Computed values

| formula | symmetry | expt. | functional | remark | formation energy [eV per atom] |
|---|---|---|---|---|---|
| Al3CoRu2 | P4/mmm, #123 | - | AM05 | - | -0.61 |
| MoVZr2 | R-3m, #166 | - | DFT-PBEsol | - | 0.11 |
| ordered PbS0.8Se0.2 | I4/mmm, #139 | - | PET-OMAD-S (machine-learned potential) | - | -0.54 |
| CdLa2Si2 | Immm, #71 | - | DFT-PBEsol | - | -0.59 |
| AlWB4 | P6/mmm, #191 | - | DFT (r2SCAN) | - | -0.08 |
| TaBiSe4 | I41/a, #88 | - | r2SCAN+D3(BJ)-ATM | - | -0.44 |
| TiScMg | I4mm, #107 | - | LAK | - | 0.04 |
| Mg2LaZnP3 | P63/mmc | - | PET-MAD-S 1.6 (machine-learned potential) | - | -1.01 |
| Sn3C | R-3m | - | AM05 | - | 0.59 |
| AgRb3O2 | Ibam, #72 | - | MACE-MPA-0 (machine-learned potential) | - | -0.93 |
| CuAuHf | P4/nmm, #129 | - | TPSS | - | -0.32 |
| ordered Cd0.75Zn0.25S0.5Te0.5 | P3m1, #156 | - | DFT-PBEsol | - | -0.49 |
| TiWMo2Si8 | Pmmm | - | r2SCAN+SOC | - | -0.40 |
| ordered PbZnS0.5TeSe0.5 | Pm, #6 | - | DFT (r2SCAN) | - | -0.52 |
| ordered HfS1.5Se0.5 | Pm, #6 | - | hybrid DFT (HSE06) | doubtful: it includes the strain energy of another functional's geometry | -1.69 |
| TiCrSi3C5 | P3m1, #156 | - | DFT-PBEsol | - | 0.03 |
| NbPtMo2Se8 | Pmm2 | - | HSE06+D3(BJ) | - | -0.53 |
| ZnRhPt2 | Pmm2, #25 | - | rMS-RPBEl | - | -0.20 |
| Hf3TaC4 | Pm-3m, #221 | - | r2SCAN-L | - | -1.04 |
| Ga6CuZn2Ti3 | C2/m, #12 | - | SOGGA11 | - | -0.36 |
| AlCaAsO | P63mc, #186 | - | r2SCAN+D3(BJ)-ATM | - | -2.09 |
| AuCuY2 | Fm-3m, #225 | - | hybrid DFT (HSE06) | doubtful: it includes the strain energy of another functional's geometry | -0.59 |
| In2GaPSb2 | P3m1 | - | WC | doubtful: it includes the strain energy of another functional's geometry | -0.10 |
| GaAgP2Se6 | C2, #5 | - | rVV10 | - | -0.17 |
| Li2LaNaCl6 | R3, #146 | - | PET-OMAD-S (machine-learned potential) | - | -1.94 |
| Ta5HfC6 | P-3m1, #164 | - | hybrid DFT (HSE06) | doubtful: it includes the strain energy of another functional's geometry | -0.82 |
| Al2Ga2Ca | P4/nmm, #129 | - | PET-OMat-S (machine-learned potential) | - | -0.31 |
| AlV2C | R-3m, #166 | AlV2C (P63/mmc): formation enthalpy -188.3 kJ/mol (298 K, from measured equilibrium temperature) | rVV10 | - | -0.41 |
| Zn5TeSe4 | Immm | - | DFT-PBEsol | - | -0.35 |
| RbIO3 | Pmn21, #31 | - | DFT (r2SCAN) | - | -1.05 |
| Pt3MgSe8 | R-3m, #166 | - | r2SCAN+D3(BJ) | - | -0.44 |
| LaCu2BiO2Se2 | P4mm | - | DFT-PBEsol | - | -1.36 |